MnCo3 (Fm-3m) was studied in DFT (r2SCAN), where its rigidity modulus equals 103 GPa and its Young's modulus equals 260 GPa.
Within DFT (r2SCAN), the Sr-Ca-Ir compound SrCa4Ir (I4/m, tetragonal) is found to have a volume per atom of 39.4 Å^3/atom.
vanadium oxide (V3O4) (I4/mmm, tetragonal) was studied in DFT (r2SCAN), where its volume per atom equals 9.8 Å^3/atom.
GeSe2 (germanium diselenide) (P42/nmc, tetragonal) was studied in hybrid DFT (HSE06), where its computed minimum direct band gap equals 1.20 eV and its computed Eg^SOC equals 1.07 eV. In the lab, GeSe2 (P21/c) shows a band gap of 2.74 eV (at an unstated temperature). In the lab, GeSe2 (amorphous) shows an optical gap of 2.25 eV.